Computed values

formula & symmetry & system & functional & remark & result & measured \\
\hline
LiIn$_2$AsTeSe & P$\bar{4}$m2 & - & r²SCAN+rVV10 & - & E$_{form}$ -0.7 eV/atom & - \\
Ta$_3$NbC(0 0 1) slab & C2/m & - & r²SCAN & on (001), O next to Nb and Ta, H to Ta & r2SCAN E$_{act}$ for H$_2$O_ads dissociation 0.38 eV; r2SCAN dissociative adsorption energy of H$_2$O (adjacent fragments) -3.24 eV; r2SCAN transition-state energy for H$_2$O dissociation -0.49 eV & - \\
DyTaO$_4$ & C2/c & - & r²SCAN & - & mean atomic volume 12 Å3/atom & DyTaO4 (P2/c): volume 12.36 Å³/atom (diffraction) \\
ordered GeSe$_{1.5}$S$_{0.5}$ & C2 & - & G₀W₀@r²SCAN & - & calculated fundamental band gap from G₀W₀ 2.90 eV & - \\
LaPdSe & P63/mmc & (10-12) surface & PBEsol & - & work function 3.1 eV & - \\
Mo7Ti2KS18 & P-6m2 & - & r²SCAN & - & bulk modulus K 26 GPa & - \\
calcium-ferrite-type CaGa2O4 & Pnma & O vacancy & r²SCAN, against HSE06's band edges & - & oxygen vacancy donor level below the conduction band minimum 1.56 eV; deepest defect transition level, from the nearer of the VBM and CBM 1.56 eV & - \\
Li2RhBi & F-43m & (110) surface & PET-MAD & - & ΔE$_{ads}$ of undissociated H$_2$O (relaxed and computed with an ML potential) -1.04 eV & - \\
Lu$_3$Ga$_5$O$_{12}$ garnet & - & V$_{\mathrm{O}}$ defect & r²SCAN, against HSE06's band edges & - & oxygen vacancy donor level below the conduction band minimum 2.28 eV; deepest defect transition level, from the nearer of the VBM and CBM 2.46 eV & - \\
Al$_2$S$_3$ & R$\bar{3}$c & - & HSE06 & - & calculated lowest direct bandgap 3.70 eV & Al2S3 (P61): band gap 4.1 eV \\
AcO & P$\bar{3}$m1 & - & r²SCAN+rVV10 & - & mass density 8.46 g cm⁻³; formation energy ΔE$_{cp}$ relative to the most competing phases 28 meV per atom; cohesive energy 6.37 eV/atom; DOS(E$_F$) 0.13 per eV per atom & - \\
La2TeS2 & I-42d & - & HSE06 & - & calculated lowest direct bandgap 2.02 eV & - \\
Zn$_{15}$InGe$_{15}$BiSb$_{32}$ & P1 & - & HSEsol & - & mean atomic volume 29 Å3/atom & - \\
Li$_{13}$W$_{15}$N$_{28}$ & R$\bar{3}$ & - & r²SCAN & - & mass density 9.85 g cm⁻³; formation energy ΔE$_{cp}$ relative to the most competing phases 142 meV per atom; cohesive energy 5.56 eV/atom; DOS(E$_F$) 0.23 per eV per atom & - \\
GdYFe2O6 & Pmc21 & - & HSE06 & the magnetic order is undecided & net magnetic moment μ 0.0 μB per atom & - \\
Co$_{16}$Si$_7$BP$_8$(0 1 0) slab & P1 & spin polarisation off & r²SCAN & - & surface formation energy 2.2 J/m2 & - \\